Formula  Symmetry  System  Functional  Remark  Theoretical minimum vertical gap between the valence and conduction bands [eV]  expt.
Rb(H2SeO3)(HSeO3)  P212121  on the r2SCAN structure  evGW0  -  7.58  optical gap = 4.84 eV (single crystal, 293 K, optical absorption edge)
BGO (Bi4Ge3O12)  I-43d  structure from r2SCAN relaxation  G0W0 from r2SCAN  -  5.67  band gap = 4.1 eV (eulytite, 298 K, approximate)
rock salt nickel monoxide  -  using the r2SCAN+U-optimized structure  B3LYP  -  4.82  NiO (R-3m): band gap = 4.0 eV (powder, O K-edge x-ray emission and absorption)
lithium hydride (LiH)  Fm-3m  structure from r2SCAN relaxation  CAM-B3LYP  -  7.28  -
KAg2PS4  I-42m  structure from r2SCAN relaxation  CAM-B3LYP  -  5.70  -
cubic CaTiO3  Pm-3m  -  HSE06+D3  -  3.97  CaTiO3 (orthorhombic perovskite, Pnma): smallest direct gap = 3.5 eV (Gamma-Gamma, approximate)
chalcopyrite silver gallium diselenide  I-42d  structure from r2SCAN relaxation  an optimally tuned hybrid with spin-orbit coupling  -  1.67  band gap = 1.8 eV
Ag2In2GeSe6  Cc  -  optB88-vdW  -  0.27  optical gap = 1.55 eV (single crystal, 300 K, at fixed absorption level 300 cm-1, optical transmission)
caesium antimony bromide (Cs3Sb2Br9)  P-3m1  r2SCAN+rVV10 optimized structure  QSGW with the vertex  -  3.54  optical gap = 2.66 eV (powder, exciton absorption peak)
szomolnokite (FeSO4·H2O)  -  -  HSE06+D3  D3 may have made this false  4.32  -
RuO2  P42/mnm  -  B3LYP  -  0.85  -
Cs2KMnF6  Fm-3m  -  HSE06+D3  -  3.69  -
arsenic(III) iodide (AsI3)  R-3  -  optB88-vdW  it relaxed far from the starting structure  1.98  -
zinc gallium oxide spinel  -  structure from r2SCAN relaxation  CAM-B3LYP  -  7.77  -
YAG (yttrium aluminum garnet)  Ia-3d  -  rVV10  -  4.46  band gap = 6.6 eV (garnet)
KInS2  C2/c  -  r2SCAN+D4  -  2.69  -
Magnéli phase V5O9  P-1  -  PBE0  -  2.35  band gap = 0.2 eV
iridium sesquisulfide (Ir2S3)  Pbcn  -  PBEsol  -  0.86  -
melilite-type Sr2CdGe2OS6  -  structure from r2SCAN relaxation  HLE17  -  2.99  band gap = 3.62 eV (optical)
lanthanum orthophosphate (LaPO4)  P21/c  -  vdW-DF2  -  4.23  band gap = 8.7 eV
Na2ZnSn2S6  Fdd2  -  HSE06, corrected for spin-orbit coupling  -  2.86  band gap = 2.71 eV (orthorhombic)
scheelite calcium tungsten oxide  -  structure from r2SCAN relaxation  G0W0 from r2SCAN  -  6.56  -
Ba2BiInSe5  Cmc21  -  revPBE+D3  -  1.28  -
OsSb2  Pnnm  on the r2SCAN structure  QSGW with the vertex  -  1.09  -
rhombohedral antimony tritelluride  -  r2SCAN+rVV10 optimized structure  G0W0 from r2SCAN  -  0.45  -
Er-211 (BaEr2CuO5)  Pnma  -  r2SCAN0  4f levels left out  5.27  -
Ba6BiB3S12  P21/c  -  optB88-vdW  -  2.52  -
Ba3Tb2P4S16  Pbcn  on the r2SCAN structure  HSE06  4f levels left out  3.40  -
KV2O4(IO3)3  Ima2  -  B3LYP  -  3.35  -
chalcopyrite AIS  -  structure from r2SCAN relaxation  HSE06  -  1.47  band gap = 1.87 eV (300 K)
Pb3(B3O7)(NO3)  Pnma  -  AM05  -  3.15  -
CuSiO3·H2O dioptase  -  -  HSEsol  -  4.25  band gap = 3.8 eV (rhombohedral dioptase, hexahydrate, powder, 300 K, UV-VIS reflectance)